Computed values

Q: What does DFT-r2SCAN give for PbCuF6 (P-1)?
A: The enthalpy of formation is -1.99 eV per atom.

Q: What does r2SCAN fit to orders give for CrF₆PdRb (#216) (transition: Curie)?
A: The Curie-Weiss temperature from energy mapping is 203 K, the magnon bandwidth W from a fit to the energies of magnetic configurations is 110 meV and the spin-wave stiffness D from energy mapping is 84 meV Å².

Task: estimate the DFT-HSE06 result for CuLi₃O₃ (#136).
Answer: calculated bandgap energy 2.93 eV
In experiments on CuLi3O3 (phase not stated), the band gap is 0.88 eV (298 K, n-type).

Task: estimate the r2SCAN+rVV10 result for Bi₄Mg₅Sr (#164).
Answer: modulus of rigidity (G) 20 GPa and Young's modulus (Y) 51 GPa

Task: estimate the DFT-r2SCAN result for Li₄O₁₂Pt₅ (#15).
Answer: optical dielectric constant calculated with r2SCAN 5.37

Task: estimate the r2SCAN+rVV10 result for Bi₃Ni (#62).
Answer: total magnetic moment per atom 0.00 μB/atom

Q: What does r2SCAN+U give for MnFeCrO4 (Imma)?
A: The ρ is 4.99 g/cm3 and the energy above the lowest-energy combination of other phases is 36 meV atom⁻¹.

Task: estimate the r2SCAN+D4 result for AlBrTe (#62).
Answer: total magnetic moment per atom 0.00 μB/atom

Task: estimate the r2SCAN+rVV10 result for MnNi₃Sb₂ (#166).
Answer: largest local moment 3.93 μB, volume magnetization μ_0M 0.49 T, magnitude of the spin polarization at the Fermi level 19 % and energy by which FM order is favored over the best competing order 7 meV per magnetic atom

Q: What does DFT-r2SCAN give for GeSiY (#63)?
A: The total magnetic moment per atom is 0.00 μB/atom.

Q: What does DFT-PBE give for Be₆Er₂O₉ (#5)?
A: The bulk modulus B_0 is 149 GPa.

Q: What does DFT-r2SCAN give for Mg2ZrTiO6 (R3)?
A: The calculated bandgap energy is 4.29 eV.

Task: estimate the DFT-r2SCAN result for Au₉K₂Rb₂ (#166).
Answer: enthalpy of formation -0.27 eV per atom

Task: estimate the DFT-PBE result for B₆CaMo₂ (#191).
Answer: enthalpy of formation -0.34 eV per atom

Task: estimate the DFT-r2SCAN result for ClIN₂Zn₄ (#31).
Answer: optical dielectric constant calculated with r2SCAN 5.06

Q: What does DFT-r2SCAN give for cesium lead tribromide (#12)?
A: The optical dielectric constant calculated with r2SCAN is 3.43.

Q: What does r2SCAN+U give for iron dititanate (#9)?
A: The ρ is 4.48 g/cm3 and the energy above the lowest-energy combination of other phases is 20 meV atom⁻¹.

Task: estimate the r2SCAN+rVV10 result for Ba₂Cd (#123).
Answer: cell volume per atom 47.7 A^3/atom
In experiments on Ba2Cd (I4/mmm), the volume is 46.23 Å³/atom (diffraction).

Task: estimate the DFT-PBE result for cubic spinel Zn2GeO4 (Fd-3m).
Answer: enthalpy of formation -1.47 eV per atom

Q: What does DFT-r2SCAN give for BeMoO4 (F-43m)?
A: The bulk modulus B_0 is 88 GPa.

Q: What does DFT-r2SCAN give for LuFe2SiC (Cmcm)?
A: The largest local moment is 1.73 μB, the volume magnetization μ_0M is 0.00 T, the magnitude of the spin polarization at the Fermi level is 0.0 % and the energy by which FM order is favored over the best competing order is -99 meV per magnetic atom.

Q: What does DFT-PBE give for UB2 (P6/mmm)?
A: The cell volume per atom is 11.0 A^3/atom.
In experiments on it, the volume is 11.28 Å³/atom (diffraction).

Q: What does DFT-r2SCAN give for VRuRhZn (P4/nmm)?
A: The cell volume per atom is 13.2 A^3/atom.

Q: What does DD-r2SCANH give for AlP3O9 (P-6c2)?
A: The smallest vertical gap relative to the band gap E_g, both from DD-r2SCANH is 0.28 eV.